First-principles data

| Formula | Symmetry | System | experiment | Method | Remark | Result |
|---|---|---|---|---|---|---|
| ordered ZnSe₀.₅Te₀.₅ | P3m1 | neutral missing Te atom (site 3 of 4), 48-atom simulation cell | undoped ZnSe0.5Te0.5 (alloy, F-43m): band gap 2.12 eV | PBEsol | - | calculated widest gap near the Fermi level 0.343 eV; calculated gap between filled and empty levels 0.343 eV |
| Mg4Pd3In | P4/mmm | neutral In vacancy, 32-atom cell | - | r²SCAN | - | density of states within about 0.4 eV of the Fermi level 0.326 states/eV per atom |
| marcasite-type osmium ditelluride(100) surface | - | slab thickness = 10.5 Å | - | r²SCAN | - | calculated band gap 0.0 eV |
| HfZrS | Imm2 | - | - | r²SCAN | - | volume 20 Å³/atom |
| HfNb2Ga3 | P2/m | - | - | HSE06 | - | density of states within about 0.4 eV of the Fermi level 0.351 states/eV per atom |
| Co₂PdNi₄ | R3̄m | - | - | MACE-MPA-0 (machine-learned potential) | - | bulk modulus 204 GPa |
| Zn4S2SeTe | P3m1 | neutral S vacancy (site 1 of 4), 48-atom cell | - | HSE06 | - | calculated widest gap near the Fermi level 0.993 eV; calculated gap between filled and empty levels 0.993 eV |
| stannite CZTSe | - | As incorporated on the Sn sublattice, 1-in-5 replacement | undoped Cu2ZnSnSe4 (tetragonal, I-4): band gap 1.0 eV | LDA | - | calculated widest gap near the Fermi level 0.246 eV; calculated gap between filled and empty levels 0.000 eV |
| Mg₃La₄Co₂(110) surface | P2/m | slab thickness = 13.2 Å | - | r²SCAN | - | surface energy 0.8 J/m2 |
| Ca₂Cu₄ZnGe₃ | P4̄m2 | neutral missing Cu atom (site 2 of 3), 30-atom simulation cell | - | PBEsol | - | density of states within about 0.4 eV of the Fermi level 0.421 states/eV per atom |
| Ga6P4SbAs | C222 | neutral P-on-Ga antisite (next to 4 P), 48-atom cell, from the pure elements | - | LDA | doubtful: it includes the strain energy of another functional's geometry | formation energy 2.4 eV |
| Mn₅O₈ | R3̄m | - | Mn5O8 (C2/m): ordered moment 3.8 μB (for Mn, 9 K, neutron powder diffraction) | HSEsol | - | largest spin moment on one atom 4.419 μB |
| WCo2Pt | I-4m2 | (100) surface, 9.1 Å film | - | r²SCAN | - | net magnetic moment 0.7 μB/atom |
| Mg₁₃Mn | C2/m | - | - | HSE06 | not the ground state; doubtful: it includes the strain energy of another functional's geometry | formation energy 0.0 eV/atom |
| ThCr2Si2-type RbCo₂Se₂(101) surface | - | slab thickness = 11.0 Å | - | PBEsol | - | surface energy 0.6 J/m2 |
| Cs2HgF4 | I4/mmm | - | - | WC | - | calculated smallest direct gap 3.629 eV |